Simulation summary

GFN1-xTB (tight binding) run on β-silicon nitride, at 8 GPa finished: volume = 11 Å3/atom; vs experiment: Si3N4 (P63/m) at ambient pressure: volume = 10.39 Å³/atom (150 K, diffraction)
DFT (r2SCAN) run on Ge4SSe7 [No. 5], +1.5% biaxial strain in the (010) plane finished: volume = 28 Å3/atom
AM05 run on NaCuNb2O6 (sodium copper niobium oxide) [No. 146] finished: volume = 11 Å3/atom
DFT (LDA) run on ZrTaC2 [R-3m], +2% uniaxial strain along [0001] finished: volume = 12 Å3/atom
DFT-PBEsol run on Ga2AlP3 [Cc], +0.75% uniaxial strain along [001] finished: volume = 20 Å3/atom
PET-OMat-S (machine-learned potential) run on InCuC2O6 [No. 148], at 3 GPa finished: volume = 11 Å3/atom
WC run on SnSi3O8 [No. 42], at 2 GPa finished: volume = 20 Å3/atom
rev-vdW-DF2 run on InPbSe (indium lead selenide) [No. 166] finished: volume = 33 Å3/atom
PET-MAD-S 1.6 (machine-learned potential) run on half-Heusler SnPdTi finished: volume = 20 Å3/atom
DFT-PBE run on LuNi3Al2 intermetallic [No. 191] finished: volume = 15 Å3/atom
DFT-PBEsol run on NiAs-type titanium monoantimonide [No. 194] finished: volume = 21 Å3/atom; vs experiment: volume = 22.91 Å³/atom (diffraction)
DFT-PBEsol run on Hf2Ta3V2C7 (hafnium tantalum vanadium carbide) [No. 160], -1.2% biaxial strain in the (0001) plane finished: volume = 11 Å3/atom
PET-OMAD-S (machine-learned potential) run on HfZrTiN3 (hafnium zirconium titanium nitride) [No. 187] finished: volume = 11 Å3/atom
DFT-PBE run on NbAlPbLaO6 [No. 216] finished: volume = 12 Å3/atom
DFT (LDA) run on TiHfCaBaO6 [No. 82], at 10 GPa finished: volume = 12 Å3/atom
DFT-PBEsol run on β-magnesium diphosphate [No. 12], +0.8% biaxial strain in the (001) plane finished: volume = 11 Å3/atom; vs experiment: unstrained Mg2P2O7 (C2/m): volume = 10.69 Å³/atom (diffraction)